Calculated properties

crystal; symmetry; case; method; remark; result; experiment
orthorhombic GeSe; -; nanosheet, 2-layer slab; PBE0@PBE; -; conduction band minimum below the vacuum level 3.12 eV; GeSe (Pnma): electron affinity 4.27 eV (ionisation energy less the band gap)
orthorhombic RuNiSi₂(010) surface; Pmn2₁; 16.4-Å-thick slab; LAK; -; work function φ 4.60 eV; -
hexagonal InGa₂P₃(101̄0) surface; P6₃mc; 3.4-Å-thick slab; AM05; -; conduction band minimum below the vacuum level 3.17 eV; -
monoclinic ordered GaP₀.₈As₀.₂(010) surface; Cm; 3.9-Å-thick slab; DFT (PBE); -; calculated Eg 1.85 eV; bulk GaP0.8As0.2 (alloy, F-43m): band gap 2.2 eV (300 K)
monoclinic Ca₁₂N₄As₃P; Pm; -; mBJ; -; effective mass of electrons 0.48 m0; -
zinc-blende AlAs; F-43m; (110) surface, 4.0 Å film; DFT (r2SCAN); -; conduction band minimum below the vacuum level 3.62 eV; AlAs (zincblende, F-43m): electron affinity 3.5 eV (298 K)
cubic TiCoBi(110) surface; F4̄3m; 6.3-Å-thick slab; SevenNet-l3i5 (machine-learned potential); -; surface energy per unit area 1.30 J/m²; -
rhombohedral ScInAl₂O₆; R3; -; DFT (PBEsol); -; volume per atom 10.0 Å^3/atom; -
Mo2SeSTe2; -; sheet; DFT (PBEsol); -; directional harmonic mean hole mass ⟨1/mh*⟩⁻¹ 1.813 m0; -
monoclinic ordered Zr₀.₅Ti₀.₅O₂(100) surface; C2/m; 10.4-Å-thick slab; rigid-ion Morse (force field); -; surface energy per unit area 1.27 J/m²; -
monoclinic In₅GaN₆; Cm; -; HSE06+D3(BJ); -; calculated Eg 0.64 eV; -
Ti2MoWGe4Si4; C2; -; DFT (r2SCAN); -; "density ρ 7.365 g/cm^3; mean nearest-neighbour (NN) spacing 2.537 Å; length of lattice vector a 8.610 Å; cell parameter along the b axis 8.559 Å; lattice parameter c 4.763 Å; ∠(a, c) of the conventional cell 90.16 degrees"; -
cubic Sr₃MgSe₄; Pm3̄m; -; PET-OMAD-S (machine-learned potential); -; bulk modulus B 46 GPa; -
monoclinic ordered Sn₀.₅Si₀.₅O₂; P2₁/c; -; DFT (PBE); -; average nearest-neighbor distance around Sn (CN = 6) 2.066 Å; -
rhombohedral InGaAsBi(112̄0) surface; R3m; 6.6-Å-thick slab; DFT (PBE); -; ionization energy 4.36 eV; -
rhombohedral BiSbSe₃; R3m; nanosheet, 1L nanosheet; DFT (r2SCAN); doubtful; ionization energy 5.82 eV; -
1T-HfSe2; P-3m1; sheet, 3 layers; r2SCAN+D3(BJ); -; energy of cleavage 0.36 J/m²; -
Ti3C2F; P-4m2; N substituting for C, 1 in 8; DFT (r2SCAN); -; substitution energy E_sub -2.01 eV; -
tetragonal Zn₂In₂Se₃S; P4/mmm; -; BLYP; -; density of electronic states g(E) within roughly 0.4 eV on either side of the Fermi level 0.251 states/eV per atom; -
Co2Pd; I4/mmm; (110) surface, 5.6 Å film; DFT (PBE); -; work function φ 4.79 eV; -
Ni8Ag2Cu2Sn3Sb; I4/mmm; -; PET-OMat-S (machine-learned potential); -; "Hill shear modulus 32.17 GPa; Young's modulus E in the Hill approximation 89.64 GPa; highest zone-center phonon frequency of the computed cell 236.8 1/cm; ΔH_mix relative to Ni₄AgCuSn₂ (P4/mmm) and Ni₄AgCuSb₂ (P4/mmm) -8.920 meV per atom; Poisson's ratio νH in the Hill approximation 0.393"; -
MgCuAl2; Cmcm; (001) surface, 14.1 Å film; rev-vdW-DF2; doubtful: it includes the strain energy of another functional's geometry; surface energy per unit area 1.48 J/m²; -
trigonal ordered Sc₀.₅Al₀.₅N(112̄0) surface; P3m1; 10.0-Å-thick slab; DFT (PBEsol); -; ionization energy 4.33 eV; -
trigonal GeSiCSn(112̄0) surface; P3m1; 7.5-Å-thick slab; DFT (PBE); -; calculated Eg 0.15 eV; -
4H-GeC; P6₃mc; neutral vacancy on the Ge sublattice (VGe) (site 1 of 2), 32-atom supercell at -2% (0001) epitaxial strain; MS2; doubtful: the moment doesn't fit the electron count, so bands are partly filled on this k-mesh; "total spin moment ms of the cell 0.500 μB; largest local spin magnetic moment μ_spin 0.203 μB"; -
lautite (CuAsS); -; (010) surface, 7.5-Å-thick slab; DFT (r2SCAN); -; "mean nearest-neighbour (NN) spacing 2.237 Å; height difference between the highest and lowest nuclei in the film 5.943 Å; shortest interatomic distance 2.209 Å"; -
B2 MgAu; Pm-3m; -; DFT (PBEsol); -; volume per atom 17.3 Å^3/atom; volume 17.48 Å³/atom (diffraction)
monoclinic W₂MoGeSi₅; Cm; -; DFT (PBE); -; E_f -0.31 eV/atom; -
monoclinic ordered Hf₀.₁₂₅Zr₀.₈₇₅N; C2/m; Pb-for-Zr substitution (PbZr) (site 2 of 4), substitution level 1/14; MACE-MPA-0 (machine-learned potential); -; substitution energy E_sub 6.32 eV; -
1T-CoTe₂; -; -; DFT-LDA; doubtful: it includes the strain energy of another functional's geometry; E_f -0.19 eV/atom; CoTe2 (Pnnm): formation enthalpy -19.5 kcal/mol (measured at 603-723 K, corrected to 298 K with estimated heat capacity change, emf cell)
TaMoN₂; -; film, in (101̄0) orientation,, thickness ~7 Å, As replacing the outermost N atoms; PW91; -; density of electronic states g(E) within roughly 0.2 eV on either side of the Fermi level 0.579 states/eV per atom; -
B31 NiSi; -; -; DFT (PBEsol); -; density of electronic states g(E) within roughly 0.4 eV on either side of the Fermi level 0.286 states/eV per atom; -